CsH$_2$I (1 0 0) surface (Pmmn, #59), thickness t = 10.8 Å
functional: PET-OMat-S (machine-learned potential)
surface energy: 0.10 J/m2

Bi$_2$S$_3$ (R-3c, #167)
functional: vdW-DF3-opt2
remark: doubtful: it includes the strain energy of another functional's geometry
formation energy: -0.43 eV/atom
measured: Bi2S3 (Pnma): formation enthalpy = -143.1 kJ/mol (298 K, tabulated standard enthalpy of formation)